{"formula": "CsCl-type IrGa", "sg": "Pm-3m", "xc": "DFT-PBE", "theoretical energy band gap [eV]": 0.0}
{"formula": "rock-salt NaCl", "case": "uniaxial strain ε = +0.8% along [110]", "xc": "GW (G0W0 from PBE)", "theoretical energy band gap [eV]": 8.0, "experiment": "unstrained NaCl (cubic, Fm-3m): band gap = 8.8 eV"}
{"formula": "epsilon-ZrH2", "sg": "I4/mmm", "case": "-1.2% uniaxial strain along [100]", "xc": "DFT-r2SCAN", "theoretical energy band gap [eV]": 0.0}
{"formula": "SiGeO4", "sg": "I41md", "xc": "DFT-HSE06", "theoretical energy band gap [eV]": 5.1}
{"formula": "GaAlN2", "sg": "R-3m", "xc": "DFT-r2SCAN", "theoretical energy band gap [eV]": 3.0}
{"formula": "2H-stannic sulfide", "case": "uniaxial strain ∥ [1-100]: -2.25%, transverse dimensions constant", "xc": "GW (G0W0 from PBE)", "remark": "doubtful: the step to a band edge, which was taken from another method's bands, may not hold here", "theoretical energy band gap [eV]": 1.9, "experiment": "unstrained SnS2 (2H polytype, hexagonal layered, P-3m1): band gap = 2.25 eV (single crystal, 300 K, FTIR optical absorption)"}
{"formula": "zinc-blende ZnS", "xc": "PBE0@PBE", "theoretical energy band gap [eV]": 4.1, "experiment": "band gap = 3.54 eV (β, 300 K)"}
{"formula": "zinc-blende indium monophosphide", "case": "-1.5% biaxial strain in (001), no Poisson relaxation", "xc": "WC", "theoretical energy band gap [eV]": 0.7, "experiment": "unstrained InP (zinc blende, F-43m): band gap = 1.34 eV (300 K)"}
{"formula": "cubic barium metastannate", "sg": "Pm-3m", "case": "at p = 10 GPa", "xc": "PW91", "theoretical energy band gap [eV]": 1.6, "experiment": "BaSnO3 (perovskite, Pm-3m) at ambient pressure: band gap = 3.1 eV"}
{"formula": "KLiSe", "sg": "P4/nmm", "case": "(110) in-plane biaxial strain of -0.75%", "xc": "AM05", "theoretical energy band gap [eV]": 2.7}
{"formula": "hexagonal tripotassium antimonide", "xc": "GW (G0W0 from PBE)", "theoretical energy band gap [eV]": 0.8, "experiment": "band gap = 1.1 eV (α)"}
{"formula": "AlB2-type MgB2", "sg": "P6/mmm", "case": "at 5 GPa", "xc": "DFT-PBE", "theoretical energy band gap [eV]": 0.0, "experiment": "MgB2 (P6/mmm) at ambient pressure: band gap = 0 eV (a metal, no gap)"}